## monoclinic BiVP₂Br₂ [#6], nanosheet, 1 layer
PET-OMat-S (machine-learned potential) results
remark: doubtful: it includes the strain energy of another functional's geometry
formation energy: -0.23 eV/atom

## monoclinic In₂Ga₃P₂As₃ [#8]
DFT (PBEsol) results
formation energy: -0.27 eV/atom

## cubic Al₃Co [#221]
optB88-vdW results
formation energy: -0.23 eV/atom
experiment: Al3Co (phase not stated): formation enthalpy = -36.4 kcal/mol (298 K)

## monoclinic Sn₄S₇Se [#8], nanosheet, 1 layer
PBE+D3(BJ) results
formation energy: -0.43 eV/atom

## rhombohedral BiSbTe₂Se [#160]
r2SCAN+rVV10 results
remark: doubtful: it includes the strain energy of another functional's geometry
formation energy: -0.23 eV/atom

## orthorhombic MnFe₂Co [#65]
PET-OMat-S (machine-learned potential) results
formation energy: 0.04 eV/atom

## In3GaSbP3 [R3m]
MACE-MPA-0 (machine-learned potential) results
formation energy: -0.20 eV/atom

## Pb4SeS3 [Pm-3m]
PET-MAD-S 1.6 (machine-learned potential) results
formation energy: -0.69 eV/atom

## trigonal CdZnO₂ [#156]
DFT-LDA results
remark: doubtful: it includes the strain energy of another functional's geometry
formation energy: -1.45 eV/atom

## α-silicon nitride
DFT-LDA results
remark: doubtful: it includes the strain energy of another functional's geometry
formation energy: -1.48 eV/atom
experiment: formation enthalpy = -828.7 kJ/mol, or -1.227 eV/atom (powder, 298.15 K, fluorine combustion calorimetry)

## PbSnSTe [R3m]
DFT-LDA results
formation energy: -0.41 eV/atom

## ZrSiO4 [Pmc21]
MS2 results
remark: doubtful: it includes the strain energy of another functional's geometry
formation energy: -3.14 eV/atom
experiment: ZrSiO4 (zircon, I41/amd): formation enthalpy = -2034.2 kJ/mol (298 K)

## RuRhGa2 [Fm-3m]
DFT (PBEsol) results
formation energy: -0.55 eV/atom

## Ta2NbWO8 [P-1]
DFT (PBEsol) results
formation energy: -2.46 eV/atom

## millerite (nickel(II) sulfide)
DFT (PBE) results
formation energy: -0.37 eV/atom
experiment: formation enthalpy = -82 kJ/mol (millerite, 298.15 K)

## rhombohedral YTi₃O₆ [#146]
DFT (PBEsol) results
remark: doubtful: it includes the strain energy of another functional's geometry
formation energy: -3.11 eV/atom

## TaW2ZrS8 [Pmm2]
r2SCAN+D3(BJ) results
formation energy: -1.14 eV/atom

## trigonal AuAlTe₂ [#156]
r2SCAN meta-GGA results
remark: doubtful: it includes the strain energy of another functional's geometry
formation energy: -0.23 eV/atom

## BaSrNbTiO6 [P4/nmm]
r2SCAN meta-GGA results
formation energy: -3.28 eV/atom

## TbYAl8 [Imm2]
r2SCAN meta-GGA results
formation energy: -0.37 eV/atom

## tetragonal Ga₂PAs [#115]
PET-OMat-S (machine-learned potential) results
formation energy: -0.37 eV/atom

## tetragonal GeScBiTe₄ [#119]
r2SCAN+SOC results
formation energy: -0.45 eV/atom

## tetragonal silver(II) oxide (AgO) [#88]
MACE-MPA-0 (machine-learned potential) results
remark: doubtful: it relaxed to a cell whose proportions differ from the given one's by over 8%
formation energy: -0.17 eV/atom
experiment: AgO (P21/c): formation enthalpy = -12 kJ/mol, or -0.063 eV per atom (at 298 K)

## Nb2VSn [Ama2]
PET-OMat-S (machine-learned potential) results
formation energy: -0.10 eV/atom

## monoclinic zirconium tetraiodide (ZrI₄) [#13]
PET-MAD-S 1.6+D3(BJ) (machine-learned potential) results
formation energy: -1.37 eV/atom
experiment: ZrI4 (phase not stated): formation enthalpy = -481.6 kJ/mol, or -0.9983 eV/atom (298 K)

## alpha-lanthanum dicarbide
PET-OMat-S (machine-learned potential) results
formation energy: -0.25 eV/atom
experiment: formation enthalpy = -0.246 eV/atom (298 K)

## calcium carbide-I [#139]
SevenNet-l3i5 (machine-learned potential) results
formation energy: -0.07 eV/atom
experiment: formation enthalpy = -59.8 kJ/mol (C11, 298 K)

## trigonal CsLi₃S₂ [#164]
PET-OMat-S (machine-learned potential) results
formation energy: -1.04 eV/atom

## trigonal AuCuSn₂ [#156]
DFT (PBEsol) results
formation energy: -0.16 eV/atom

## HfSSe [Cm], sheet, 1 layer
PET-OMat-S+D3(BJ) (machine-learned potential) results
formation energy: -1.42 eV/atom

## orthorhombic Zn₃CdTe₂Se₂ [#35]
PET-OMAD-S (machine-learned potential) results
formation energy: -0.49 eV/atom

## AlTaO4 [C2/m]
DFT (PBE) results
formation energy: -2.93 eV/atom